Calculated properties

With DFT-PBE, we obtain for GaMnNi<sub>2</sub> in Fm-3m ((001) biaxial strain, ε = -0.5%) a magnetic moment per atom of 1.02 μB per atom. When unstrained GaMnNi2 (Fm-3m) is measured, the saturation moment per atom is 1.05 μB.
With PBE+D2, we obtain for FeMnTi<sub>2</sub> in P4/mmm ((001) biaxial strain, ε = +0.75%) a magnetic moment per atom of 0.14 μB per atom.
With DFT (LDA), we obtain for stannite Cu2MnSnS4 in I-42m a magnetic moment per atom of 0.60 μB per atom. As measured, it has a saturation moment per atom of 0.5875 μB (in a saturating field, 1.4 K, vibrating-sample magnetometry).
Calculations on NbV3O8 in Pmmm (+3% shear strain between [100] and [010]) with DFT-PBEsol yield a magnetic moment per atom of 0.31 μB per atom.